| crystal | symmetry | case | method | remark | result | lab value |
|---|---|---|---|---|---|---|
| TaMoIrCo5 | No. 38 | +3% biaxial (001) strain at constant perpendicular cell length | DFT-r2SCAN | doubtful | mean density of states in a window of roughly ±0.2 eV centred on EF 0.782 states/eV per atom; spin polarization ratio near the Fermi energy -24.43 %; largest local magnetic moment (spin contribution) 1.365 Bohr magnetons | - |
| SnCdO2 | No. 39 | - | rev-vdW-DF2 | - | crystallographic density Dx 7.001 g/cc; average distance from each atom to its closest neighbor 2.244 Å; lattice parameter along the a axis 11.27 Å; b-axis length 4.627 Å; unit cell dimension c 4.786 Å; ⟨dNN⟩ (Cd site, 2-fold coordination) 2.314 Å | - |
| rock-salt HfN | Fm-3m | - | DFT-PBE | - | mean density of states in a window of roughly ±0.2 eV centred on EF 0.312 states/eV per atom; avg. Fermi velocity vF 10.65 10⁵ m/s; Hill shear modulus 161.9 GPa; Hill-averaged Young's modulus 404.9 GPa; second-order elastic constant C11 584.5 GPa; second-order elastic constant C12 113.3 GPa | shear modulus 202 GPa (cubic), Young's modulus 411 GPa (rock salt), C11 679 GPa (295 K, neutron scattering), C12 119 GPa (295 K, neutron scattering) |
| L21 MnFe2Ge | - | - | DFT-PBE | not the ground state; without LO-TO splitting | ω_max(Γ) 264 cm-1 | - |